First-principles data

FeRu3Al12 (Amm2); r2SCAN (remark: doubtful: the gap is so narrow that the bands may be crossed or inverted); calculated bandgap 0.1 eV
HgN2 (C2/m), at 0.5 gigapascals; PET-OMAD-S+D3(BJ) (machine-learned potential) (remark: doubtful: it relaxed to a cell whose proportions differ from the given one's by over 8%); volume per atom 18 Å³ per atom
SiC (P3m1), -1% biaxial strain in the (11-20) plane; GFN1-xTB (tight binding); volume per atom 11 Å³ per atom [lab value: unstrained SiC (R3m): volume = 10.33 Å³/atom (diffraction)]
Ta2Co (I4/mcm), +1.6% uniaxial deformation along [001], cell otherwise fixed; PBEsol; strain energy per atom 4.664 meV per atom; applied uniaxial stress (σ > 0 for tension) 6.161 GPa
LaCuO3 (R-3c), +2% uniaxial deformation along [11-20], cell otherwise fixed; r2SCAN; average distance from each atom to its closest neighbor 2.062 Å; distance from lanthanum to the closest atom in its first coordination shell 2.467 Å
MnAgIn2Te4 (I-42m); PBEsol; C13 34.12 GPa; C33 44.52 GPa; C44 16.32 GPa; maximum spin magnetic moment on a single atom 3.923 μB; Poisson's ratio (Hill) 0.379; longitudinal acoustic velocity (polycrystalline average) 3.015 km/s
ZrMnPt2 (Pmmm), (001)-plane biaxial strain: -1%; PET-OMat-S (machine-learned potential) (remark: not the ground state); volume per atom 16 Å³ per atom
SnGeSe2 (R-3m); PBEsol; volume per atom 24 Å³ per atom